First-principles data

HfZrN2 in No. 12, (010) surface plane, 8.0 Å thick film | GGA-PBEsol | mean nearest-neighbour distance 2.159 Å | z_max − z_min of the slab's atomic positions 6.243 Å | smallest interatomic separation 2.120 Å
SrPd2As2 in I4/mmm, (100) surface, 4.4 Å film | PBE+rVV10L (remark: doubtful: it includes the strain energy of another functional's geometry) | surface energy per unit area 0.84 J m⁻²
beta-Ga2O3 in No. 12, (100) surface plane, 12.1 Å thick film | WC | conduction band minimum below the vacuum level 5.18 eV [observed: electron affinity 4 eV (single crystal, (100) face, photoemission spectroscopy)]
KFe2As2 in No. 139, (101) surface plane, 3.6 Å thick film | GGA-PBE | surface energy per unit area 0.80 J m⁻²